Simulation summary

Crystal & Symmetry & Functional & Remark & Result & experiment \\
\hline
CrGeO₄ & Pmn2₁ & r2SCAN+U & - & average volume per atom 9.4 Å3/atom & - \\
RbLiCd3S4 & Cm & HSE06 hybrid DFT & - & calculated minimum direct band gap 2.63 eV & - \\
Sr2VMoO6 & Fmm2 & r2SCAN+U & - & calculated band gap 0.09 eV & - \\
NaFeO₃ & R3̄ & r2SCAN meta-GGA & - & enthalpy of formation -1.50 eV per atom & - \\
S₂O₄Cl₂ & P1 & HSE06 hybrid DFT & - & calculated band gap 5.38 eV & - \\
MnPtCl₆ & R3̄ & r2SCAN meta-GGA & - & magnetization M 0.00 μB per atom & - \\
K₄ZnP₂ & R3̄m & r2SCAN+rVV10 & - & enthalpy of formation -0.52 eV per atom & - \\
CrTaF₇ & Imma & r2SCAN+rVV10 & - & maximum on-site magnetic moment 3.03 Bohr magnetons; μ_0M_s 0.00 T; ferromagnetic stabilization energy relative to the lowest competing magnetic order -5 meV per magnetic atom & - \\
NiMn₂Cl₆ & Pnnm & r2SCAN+U+rVV10 & - & maximum on-site magnetic moment 4.46 Bohr magnetons; μ_0M_s 0.00 T; ferromagnetic stabilization energy relative to the lowest competing magnetic order -42 meV per magnetic atom & - \\
scheelite-type NaTcO₄ & - & HSE06 hybrid DFT & - & calculated minimum direct band gap 4.21 eV & - \\
Cs₂GeSe₃ & C2/m & GGA-PBE & - & volumetric mass density 3.92 g cm⁻³; E_compound − E_competing phases -50 meV/atom; cohesive energy per atom 3.09 eV per atom & Cs2GeSe3 (monoclinic): density 4.232 g/cm³ (single crystal, calculated from X-ray cell) \\
KFe3O6 & C2/m & r2SCAN+U & - & average volume per atom 14.4 Å3/atom & - \\
Ba₂BiAcO₆ & C2/m & HSE06 hybrid DFT & - & calculated minimum direct band gap 3.81 eV & - \\
Ba2TmBiO6 & C2/m & GGA-PBE & - & average volume per atom 16.0 Å3/atom & - \\
LaNiC₂ & I4₁md & r2SCAN meta-GGA & - & maximum on-site magnetic moment 0.33 Bohr magnetons; μ_0M_s 0.11 T; magnitude of the spin polarization at the Fermi level 54 %; ferromagnetic stabilization energy relative to the lowest competing magnetic order 5 meV per magnetic atom & - \\
RbBe2(BO3)F2 & R-3c & r2SCAN meta-GGA & - & r2SCAN-calculated ε_inf 2.16 & - \\
TaFeRuAl & F4̄3m & HSE06 hybrid DFT & - & calculated minimum direct band gap 1.36 eV & - \\
Cr₃SeCl₇ & P3m1 & HSE06 hybrid DFT & - & Heyd–Scuseria–Ernzerhof (HSE06) energy gap E_g 3.04 eV & - \\
LiBrO₃ & Pnma & r2SCAN meta-GGA & - & average volume per atom 11.7 Å3/atom & - \\
Rb₂Na₄O₃ & R3̄m & r2SCAN+rVV10 & - & modulus of rigidity (G) 9.1 GPa; elastic modulus (E) 23.3 GPa & - \\
Tl₃NbS₄ & I4̄3m & r2SCANh & - & enthalpy of formation -0.81 eV per atom & - \\
SmCrC2 & Amm2 & r2SCAN meta-GGA & 4f moments left out & magnetization M 0.00 μB per atom & - \\
LuFe2O4 & P2/m & r2SCAN+U+rVV10 & - & maximum on-site magnetic moment 3.83 Bohr magnetons; μ_0M_s 0.00 T; ferromagnetic stabilization energy relative to the lowest competing magnetic order -80 meV per magnetic atom & LuFe2O4 (charge-ordered layered rhombohedral-derived, R-3m): saturation moment per atom 0.4143 μB (magnetisation) \\
Cs₂TlAlF₆ & Fm3̄m & HSE06 hybrid DFT & - & calculated minimum direct band gap 7.02 eV & - \\
TiO₂ & P6₃/mmc & GGA-PBE & - & average volume per atom 30.5 Å3/atom & TiO2 (P42/mnm): volume 10.38 Å³/atom (diffraction) \\
NiCN₂ & R3̄m & r2SCAN+rVV10 & - & bulk modulus B_0 141 GPa & - \\
CsVBr₃ & P6₃/mmc & HSE06 hybrid DFT & - & magnetization M 0.00 μB per atom & - \\
TlPb₃PrTe₅ & R3m & r2SCAN meta-GGA & - & volumetric mass density 7.29 g cm⁻³ & - \\
Ag3Te4Cl & R3m & r2SCAN+rVV10 & - & enthalpy of formation -0.13 eV per atom & - \\
K₂BaP₆ & P6/mcc & GGA-PBEsol & - & volumetric mass density 2.75 g cm⁻³ & - \\
Ba₂CoF₆ & I4/mmm & PBEsol+U+V (U and V by linear response) & - & maximum local magnetic moment (PBEsol+U+V) 2.55 Bohr magnetons & - \\
V₂MnSi₆ & C222 & r2SCAN meta-GGA & - & maximum on-site magnetic moment 1.18 Bohr magnetons; μ_0M_s 0.10 T; magnitude of the spin polarization at the Fermi level 83 %; ferromagnetic stabilization energy relative to the lowest competing magnetic order 21 meV per magnetic atom & - \\